Simulation summary

Compound & Symmetry & Theory & Result & lab value \\
\hline
K$_{2}$AuOI & Pmma & DFT-HSE06 & theoretical least direct gap 3.50 eV & - \\
lithium manganese fluoride Li$_{2}$MnF$_{5}$ & C2/c & r²SCAN+rVV10 & theoretical least direct gap 1.75 eV & - \\
TeO$_{2}$ & Pc & DFT-r2SCAN & theoretical least direct gap 3.70 eV; theoretical band gap with spin-orbit coupling 3.62 eV & TeO2 (alpha-TeO2 (paratellurite), P41212): smallest direct gap = 3.79 eV (powder, diffuse reflectance spectroscopy); TeO2 (amorphous): optical gap = 3.44 eV \\
lead copper fluoride Pb$_{2}$Cu$_{2}$F$_{15}$ & P$\bar{1}$ & DFT-PBE & theoretical least direct gap 0.45 eV & - \\